Computed values

pyrochlore-type La$_{2}$Zr$_{2}$O$_{7}$, Sc$_{La}$ defect, sublattice concentration 1/8 by HSE06 => substitutional energy 0.55 eV
cobalt germanide (Co$_{7}$Ge) (Pmm2), V$_{Ge}$ (q = 0) defect, simulation box of 32 atoms by r2SCAN => mean outward displacement of first-shell atoms from the defect site -0.072 Å, maximum displacement of a host atom from its unrelaxed position 0.106 Å
Hf$_{2}$AsP(11$\bar{2}$0) surface (P6$_{3}$/mmc), 5.5 Å slab by LDA => workfunction 4.37 eV
LiCu3ZrSe4 (P-43m) by WC => calculated band gap E$_{g}$ 1.33 eV
rubidium gold telluride (RbAuTe) (P6$_{3}$/mmc), As$_{Te}$ defect, sublattice concentration 1/8 by B1WC => calculated electronic gap between occupied and empty levels 0.000 eV
Y5Ag2In (I4/mcm), neutral Y vacancy (14-fold site), 32-atom cell by BEEF-vdW => average DOS within approximately ±0.4 eV of the Fermi level 1.291 states/eV per atom
Cu$_{4}$MnTeSe$_{3}$ (Cm) by PBEsol => average DOS within approximately ±0.4 eV of the Fermi level 0.410 states/eV per atom, DOS spin polarization near E$_{F}$ 56.47 %, maximum atom-resolved spin moment 3.282 Bohr magnetons, ΔH$_{mix}$ relative to Cu$_{4}$MnSe$_{4}$ (I$\bar{4}$2m) and Cu$_{4}$MnTe$_{4}$ (I$\bar{4}$2m) 3.785 meV atom⁻¹
orthorhombic LaInO$_{3}$, Re$_{In}$ defect, sublattice concentration 1/8 by PBEsol (remark: doubtful: differences from other cells or methods may come from unequal k-meshes, smearings or other settings) => maximum atom-resolved spin moment 1.099 Bohr magnetons
intermetallic LaAu$_{2}$(1 1 0) surface (Imma), 3.9 Å slab by PET-OMAD-S (machine-learned potential) => surface energy per unit area 1.05 J m⁻²
zinc telluride (ZnTe) (P6$_{4}$22), Ta$_{Zn}$ defect, sublattice concentration 1/12 by r2SCAN+rVV10 => substitutional energy 2.36 eV
intermetallic Ca$_{2}$RhZn$_{3}$ (R$\bar{3}$m), V$_{Rh}$ (q = 0) defect, simulation box of 24 atoms by LDA => average DOS within approximately ±0.4 eV of the Fermi level 0.575 states/eV per atom
InAlPSb(11$\bar{2}$0) surface (R3m), 10.5 Å slab by HSE06 => CBM depth below vacuum 4.01 eV
ThBrCl (P2$_{1}$/m), nanosheet, 2 monolayers by r2SCAN+SOC => workfunction 4.74 eV
Ru2O5 (C2/m) by GAM => average DOS within approximately ±0.4 eV of the Fermi level 0.512 states/eV per atom
Ba3LaO4 (I4/mmm), (100) surface, 5.4 Å film by r2SCAN => surface energy per unit area 0.26 J m⁻²
La3NTe3 (C2/m), P substituting for Te (next to 5 La and 1 Te), 16.7% P by BEEF-vdW => net spin magnetisation per cell 1 Bohr magnetons, maximum atom-resolved spin moment 0.193 Bohr magnetons
intermetallic SrNi$_{4}$In$_{2}$(1 0 1) surface (I4/mcm), 13.8 Å slab by r2SCAN => mean distance to the closest neighbouring atom 2.530 Å, film thickness (nucleus to nucleus) 13.05 Å, shortest nearest-neighbor distance 2.263 Å
strontium tantalum titanium oxide (Sr$_{4}$TaTi$_{3}$O$_{12}$) (Im$\bar{3}$m), V$_{Sr}$ (q = 0) defect, 40-site supercell, all Δμ = 0 relative to the elemental phases by MACE-MPA-0 (machine-learned potential) => E$_{form}$ 3.90 eV
yttrium zirconium antimonide (Y$_{2}$ZrSb$_{3}$) (I4/mmm), (1 0 0)-oriented surface, 8.5 Å slab by LDA => average DOS within approximately ±0.2 eV of the Fermi level 0.517 states/eV per atom
calcium hafnium tantalum nitride (Ca$_{2}$HfTaN$_{4}$) (P2/m), V$_{Ca}$ (q = 0) defect (site 2 of 2), 32-site supercell, all Δμ = 0 relative to the elemental phases by r2SCAN => E$_{form}$ 2.25 eV
Al12Si (Im-3), (001) surface, 3.8 Å film by r2SCAN+D3(BJ) => surface energy per unit area 1.15 J m⁻²
Al3In3Ga2P2As6 (Cm) by PET-MAD-S 1.6+D3(BJ) (machine-learned potential) => modulus of rigidity (Hill average) 35.24 GPa, VRH Young's modulus 89.87 GPa, Γ-point frequency of the computational cell's topmost phonon branch 416.1 cm^-1, ΔH$_{mix}$ relative to In$_{3}$GaPAs$_{3}$ (P3m1) and Al$_{3}$GaPAs$_{3}$ (P3m1) 4.241 meV atom⁻¹, Poisson's ratio (Hill) 0.275, empirically predicted hardness H$_{V}$ 5.321 GPa
scandium titanium silicide (ScTiSi) (P4/nmm), titanium-site vanadium, sublattice concentration 1/8 by OFR2 => substitutional energy 0.14 eV
TiSi2-type TiGe$_{2}$ by PBEsol => a-axis length 5.002 Å, b-axis length 8.525 Å, lattice constant c 8.727 Å, D$_{calc}$ 6.894 g cm⁻³, mean distance to the closest neighbouring atom 2.607 Å, shortest nearest-neighbor distance 2.607 Å [measured: a = 8.618, b = 5.037, c = 8.796 Å (powder XRD, on the paper's own axes), density = 6.69 g/cm³ (TiSi2 type, X-ray)]
intermetallic AgZn$_{4}$(0 0 1) surface (Immm), 13.6 Å slab by LDA => calculated band gap E$_{g}$ 0.00 eV
intermetallic MgAgCu(1 0 0) surface (P4/nmm), 7.6 Å slab by LDA (remark: doubtful: it includes the strain energy of another functional's geometry) => surface energy per unit area 1.39 J m⁻²
barium silver zinc germanide (Ba$_{2}$AgZn$_{4}$Ge$_{3}$) (P$\bar{4}$m2) by MS-PBEl => average DOS within approximately ±0.4 eV of the Fermi level 0.346 states/eV per atom
rubidium beryllium chloride (RbBeCl$_{3}$) (Cmc2$_{1}$), (0 1 0)-oriented surface, 6.9 Å slab by HSE06 => surface energy per unit area 0.10 J m⁻²
Hg(0001) surface (P6$_{3}$/mmc), 13.3 Å slab by HSE06 (remark: doubtful: it includes the strain energy of another functional's geometry) => surface energy per unit area 0.16 J m⁻²
indium lead iodide (InPb$_{2}$I$_{5}$) (Fmmm), Zn$_{In}$ defect, sublattice concentration 1/4 by TASK => net spin magnetisation per cell 1 Bohr magnetons, maximum atom-resolved spin moment 0.475 Bohr magnetons
palladium gallium telluride (Pd$_{8}$GaTe$_{2}$) (P$\bar{1}$), (1 0 0)-oriented surface, 8.1 Å slab by rev-vdW-DF2 => calculated band gap E$_{g}$ 0.00 eV
MgCeSn2 (I-42m) by MACE-MPA-0 (machine-learned potential) (remark: without LO-TO splitting) => ω$_{max}$(Γ) 189 cm^-1